DFT results

Formula & Space group & Case & experiment & Method & Theoretical energy band gap [eV] \\
\hline
ordered Sc0.6In0.4N & R-3m & +1.5% equibiaxial strain in (0001) & - & DFT-HSE06 & 2.40 \\
MoSe2 & - & sheet & - & GFN1-xTB (tight binding) & 1.30 \\
Pd3Pt3Fe2 & P4mm & in the unit cell of Fe2Pt3Ni3 & - & DFT-r2SCAN & 0.00 \\
AlInO3 & R-3c & - & - & HSE06@PBE & 3.47 \\
SnGeSi2O8 & Pm & - & - & HSE06@PBE & 4.20 \\
8H-SiC & P63mc & +1.5% strain applied along the [11-20] axis & unstrained SiC (8-layer polytype, P63mc): band gap 2.8 eV (optical) & optB86b-vdW & 1.67 \\
Cu5In3O4 & C2/m & - & - & DFT-PBE & 0.00 \\
Ni3Pd & C2/m & - & - & DFT-PBE & 0.00 \\
TiO2(B) & - & [010] axis strained by +3.6%, remaining dimensions unchanged & unstrained TiO2 (bronze, TiO2(B), C2/m): band gap 3.15 eV & DFT (LDA) & 2.60 \\
Mn3MgLi2O8 & R-3m & - & - & DFT-HSE06 & 3.42 \\
CrPdO2 & C2/m & -3% strain applied along the [010] axis & unstrained CrPdO2 (R-3m): band gap 0 eV (a metal, no gap) & DFT (LDA) & 0.00 \\
BaCl2 & P-3m1 & - & - & r²SCAN+D3(BJ) & 5.46 \\